{"compound": "rhombohedral NaBiF6", "space_group": "R-3, no. 148", "method": "PET-MAD-S 1.6 (machine-learned potential)", "atomic volume [A^3/atom]": 15.5, "expt.": "volume = 16.36 Å³/atom (diffraction)"}
{"compound": "monoclinic Cu2Ga2Se3S", "space_group": "C2, no. 5", "method": "r²SCAN+D3(BJ)-ATM", "atomic volume [A^3/atom]": 20.7}
{"compound": "RbCdYCl6", "space_group": "P312", "method": "PET-MAD-S 1.6 (machine-learned potential)", "atomic volume [A^3/atom]": 33.0}
{"compound": "trigonal SrGaSb", "space_group": "P3m1, no. 156", "method": "PET-OMAD-S (machine-learned potential)", "atomic volume [A^3/atom]": 28.4}